DFT results

Formula	Space group	System	Method	Remark	Result	observed
CeCoSi	P4/nmm, tetragonal	uniaxial strain ∥ [001]: -0.75%	GGA-PBEsol	doubtful	density of states N(E) averaged over approximately E$_F$ ± 0.2 eV 1.628 states/eV per atom	-
MgHg$_3$S$_4$	R3m, rhombohedral	under biaxial strain of +0.8% in the (0001) plane	MS0	-	average volume per atom 25.4 A^3/atom	-
Sr$_2$GeO$_4$	I4/mmm, tetragonal	-	LDA	doubtful: it includes the strain energy of another functional's geometry	formation enthalpy -2.86 eV/atom	-
Bi$_2$GaS$_4$Cl	C2/m, monoclinic	at 1.5 gigapascals	HSE06	-	computed direct band gap 2.321 eV	-
Ge$_2$BiO$_3$	C2/m, monoclinic	-	LDA	-	average volume per atom 16.3 A^3/atom	-
Zn$_2$BiSbO$_6$	R$\bar{3}$, rhombohedral	-	mBJ	-	optical absorption threshold at 10 per micron 4.008 eV; power reflection coefficient at 589 nm 11.53 %; real part of the complex refractive index at 589 nm 2.028; Im(ñ) at 589 nm 0.000; real part of the complex refractive index at 193 nm 2.136; Im(ñ) at 193 nm 1.007	-
KMgIrCl6	P312	-	GGA-PBEsol	-	theoretical density 3.289 g/cc; average nearest-neighbor distance ⟨d$_{NN}$⟩ 2.444 Å; lattice constant a 6.246 Å; cell length c 6.998 Å; average K-site bond length (6 nearest neighbors) 3.118 Å	-
Co$_4$In$_3$Sn$_2$Sb	P3m1, trigonal	-	GGA-PBEsol	-	formation enthalpy 0.03 eV/atom	-
Ni$_3$Cu$_2$Al	C2/m, monoclinic	-	r²SCAN	-	density of states N(E) averaged over approximately E$_F$ ± 0.2 eV 0.438 states/eV per atom	-
ZrTiMo$_2$Si$_2$	Pmn2$_1$, orthorhombic	with the lattice vectors of HfZrMo$_2$Si$_2$	PET-MAD-S 1.6 (machine-learned potential)	-	G$_{VRH}$ 94.71 GPa; E$_{VRH}$ 233.8 GPa; Poisson's ratio ν$_H$ in the Hill approximation 0.234; isotropic aggregate V$_P$ 6.519 km s⁻¹; transverse acoustic velocity v$_T$ in polycrystalline form 3.841 km s⁻¹; Debye temperature from elastic constants 495.9 K	-
Pd$_2$AuAgSn$_4$	P$\bar{3}$m1, trigonal	uniaxial strain ∥ [0001]: +1%	HSE12	-	computed energy gap 0.00 eV	-
Cd2GeSiP4	I-4	on the lattice of Pb2GeSiP4	GGA-PBEsol	-	density of states N(E) averaged over approximately E$_F$ ± 0.2 eV 0.194 states/eV per atom	-
In$_4$Al$_3$As$_6$Sb	R3m, rhombohedral	-	r²SCAN	-	lattice constant a 4.238 Å; cell length c 72.66 Å; theoretical density 4.899 g/cc; average nearest-neighbor distance ⟨d$_{NN}$⟩ 2.536 Å	-
Al$_3$In$_3$Sb$_4$As$_2$	P3m1, trigonal	-	GGA-PBEsol	-	lowest optical phonon frequency at Γ (imaginary shown as negative) 24.84 1/cm	-
Sn2PtS6	P-3m1	-	HSE06+D3(BJ)	-	formation enthalpy -0.56 eV/atom	-
MgNb$_2$O$_6$	P$\bar{3}$1m, trigonal	with the lattice vectors of MgV$_2$O$_6$	evGW0@PBEsol	-	computed energy gap 5.04 eV	unstrained MgNb2O6 (Pbcn): optical gap 4.2 eV (single crystal, 15 K, optical absorption edge)